Simulation summary

We ran PBE on Cs10Ni2O4Te3 in Pmmm and found that its site magnetic moment (max.) is 1.23 μ_B, its magnetization is 0.00 T and its min(E_non-FM) − E_FM is -2 meV per magnetic atom.
We ran PBE on lithium iron arsenide in Pnma and found that its site magnetic moment (max.) is 1.93 μ_B, its magnetization is 0.00 T, its modulus of the electron spin polarization P(E_F) is 0.0 % and its min(E_non-FM) − E_FM is -73 meV per magnetic atom.
We ran PBE on NaMnCrF6 in P42nm and found that its site magnetic moment (max.) is 4.18 μ_B and its magnetization is 0.00 T. When NaMnCrF6 (phase not stated) is measured, the saturation moment per atom is 0.67 μB (4.2 K).
When NaFe2F6 in Cmmm is calculated with r2SCAN+U (remark: the magnetic order is undecided), the site magnetic moment (max.) is 4.08 μ_B, the magnetization is 0.10 T and the min(E_non-FM) − E_FM is -41 meV per magnetic atom.
When Sr3Ni2O6 in I4/mmm is calculated with r2SCAN+U (remark: the magnetic order is undecided), the site magnetic moment (max.) is 1.14 μ_B, the magnetization is 0.00 T, the modulus of the electron spin polarization P(E_F) is 0.0 % and the min(E_non-FM) − E_FM is -2.2 meV per magnetic atom.
We ran r2SCAN+U on MnCrVO6 in P42nm (remark: the magnetic order is undecided) and found that its site magnetic moment (max.) is 2.57 μ_B, its magnetization is 0.00 T and its min(E_non-FM) − E_FM is -0.6 meV per magnetic atom.
When Rb2HgNiCl6 in P-3m1 is calculated with r2SCAN+rVV10, the site magnetic moment (max.) is 1.60 μ_B, the magnetization is 0.00 T and the min(E_non-FM) − E_FM is -4 meV per magnetic atom.
We ran PBE on BaCrS2 in Cmcm and found that its site magnetic moment (max.) is 2.86 μ_B, its magnetization is 0.00 T and its min(E_non-FM) − E_FM is -348 meV per magnetic atom.
We ran r2SCAN+U on Sm2CoMnO6 in P21/c (remark: 4f moments left out) and found that its site magnetic moment (max.) is 2.75 μ_B, its magnetization is 0.62 T and its min(E_non-FM) − E_FM is 17 meV per magnetic atom.
When Li3Fe2P3O8 in Pm is calculated with r2SCAN+U, the site magnetic moment (max.) is 3.29 μ_B, the magnetization is 0.00 T and the min(E_non-FM) − E_FM is -10 meV per magnetic atom.
When CaSm3C in R3m is calculated with r²SCAN (remark: 4f moments left out; the magnetic order is undecided), the site magnetic moment (max.) is 0.24 μ_B, the magnetization is 0.08 T and the modulus of the electron spin polarization P(E_F) is 16 %.
When lanthanum pentanickel in F-43m is calculated with r²SCAN, the site magnetic moment (max.) is 0.97 μ_B, the magnetization is 0.35 T, the modulus of the electron spin polarization P(E_F) is 83 % and the min(E_non-FM) − E_FM is 26 meV per magnetic atom.
We ran r²SCAN on KMnAs in P4/nmm and found that its site magnetic moment (max.) is 4.09 μ_B, its magnetization is 0.00 T and its min(E_non-FM) − E_FM is -370 meV per magnetic atom. Experiment gives it an ordered moment of 4.03 μB (powder, for Mn, 14 K, neutron diffraction).
When TiVO4 in C2221 is calculated with r2SCAN+U, the site magnetic moment (max.) is 0.81 μ_B, the magnetization is 0.17 T and the min(E_non-FM) − E_FM is 1 meV per magnetic atom.
We ran r2SCAN+rVV10 on KLaMnWO6 in P21/m and found that its site magnetic moment (max.) is 4.08 μ_B, its magnetization is 0.00 T and its min(E_non-FM) − E_FM is -13 meV per magnetic atom.
When UZrO4 in P-1 is calculated with r²SCAN (remark: the magnetic order is undecided), the site magnetic moment (max.) is 1.68 μ_B, the magnetization is 0.00 T and the min(E_non-FM) − E_FM is 0.0 meV per magnetic atom.
We ran r²SCAN on AgCuZnF6 in R-3 and found that its site magnetic moment (max.) is 1.16 μ_B, its magnetization is 0.00 T and its min(E_non-FM) − E_FM is -18 meV per magnetic atom.
We ran r²SCAN on antiperovskite Mn3AgN and found that its site magnetic moment (max.) is 3.30 μ_B, its magnetization is 1.96 T, its modulus of the electron spin polarization P(E_F) is 19 % and its min(E_non-FM) − E_FM is 12 meV per magnetic atom. In experiments on it, the ordered moment is 3.1 μB (powder, for Mn, 4.2 K, neutron diffraction).
When V4Se8SI4 in P4/nmm is calculated with r2SCAN+rVV10, the site magnetic moment (max.) is 1.38 μ_B, the magnetization is 0.00 T and the min(E_non-FM) − E_FM is -52 meV per magnetic atom.
We ran r2SCAN+U+rVV10 on NiCrBr4 in Pc and found that its site magnetic moment (max.) is 3.57 μ_B, its magnetization is 0.16 T and its min(E_non-FM) − E_FM is -16.1 meV per magnetic atom.
When Li2Ba2Ir2O9 in P-3m1 is calculated with r²SCAN, the site magnetic moment (max.) is 0.92 μ_B, the magnetization is 0.00 T and the min(E_non-FM) − E_FM is -237 meV per magnetic atom.
We ran r2SCAN+rVV10 on NiTcCl6 in R-3 and found that its site magnetic moment (max.) is 1.94 μ_B, its magnetization is 0.07 T and its min(E_non-FM) − E_FM is -87 meV per magnetic atom.
When KLiMn2O4 in Cmcm is calculated with r2SCAN+U+rVV10, the site magnetic moment (max.) is 3.31 μ_B, the magnetization is 0.00 T and the min(E_non-FM) − E_FM is -50 meV per magnetic atom.
We ran r²SCAN on YFe6Co7 in R-3c and found that its site magnetic moment (max.) is 2.95 μ_B, its magnetization is 1.84 T, its modulus of the electron spin polarization P(E_F) is 60 % and its min(E_non-FM) − E_FM is 226 meV per magnetic atom.
We ran r2SCAN+U on Ni5TiO2F10 in P-421m and found that its site magnetic moment (max.) is 1.75 μ_B, its magnetization is 0.00 T and its min(E_non-FM) − E_FM is -15 meV per magnetic atom.
We ran r2SCAN+U on BaCo2(PO4)2 in P21/c and found that its site magnetic moment (max.) is 2.55 μ_B, its magnetization is 0.00 T and its min(E_non-FM) − E_FM is -6 meV per magnetic atom.
When calcium superoxide in Cmmm is calculated with r²SCAN, the site magnetic moment (max.) is 0.32 μ_B, the magnetization is 0.00 T and the min(E_non-FM) − E_FM is -13 meV per magnetic atom.
When Ba2FeSbO6 in P4/mmm is calculated with HSE06, the site magnetic moment (max.) is 4.01 μ_B, the magnetization is 0.00 T and the min(E_non-FM) − E_FM is -110 meV per magnetic atom.
When FeNbI6 in C2 is calculated with r2SCAN+U, the site magnetic moment (max.) is 3.62 μ_B, the magnetization is 0.13 T and the min(E_non-FM) − E_FM is 13 meV per magnetic atom.
We ran r²SCAN on HfCoSi in Pnma and found that its site magnetic moment (max.) is 0.80 μ_B, its magnetization is 0.22 T, its modulus of the electron spin polarization P(E_F) is 16 % and its min(E_non-FM) − E_FM is 17 meV per magnetic atom.
When Cs2Cr3P3 in Amm2 is calculated with r2SCAN+rVV10, the site magnetic moment (max.) is 2.71 μ_B, the magnetization is 0.15 T, the modulus of the electron spin polarization P(E_F) is 40 % and the min(E_non-FM) − E_FM is -177.3 meV per magnetic atom.
When LiMnAs in P4222 is calculated with r²SCAN, the site magnetic moment (max.) is 4.12 μ_B, the magnetization is 0.00 T and the min(E_non-FM) − E_FM is -356 meV per magnetic atom. Experimentally, LiMnAs (tetragonal, antiferromagnetic, P4/nmm) has an ordered moment of 3.72 μB (for Mn, 1.6 K, neutron powder diffraction).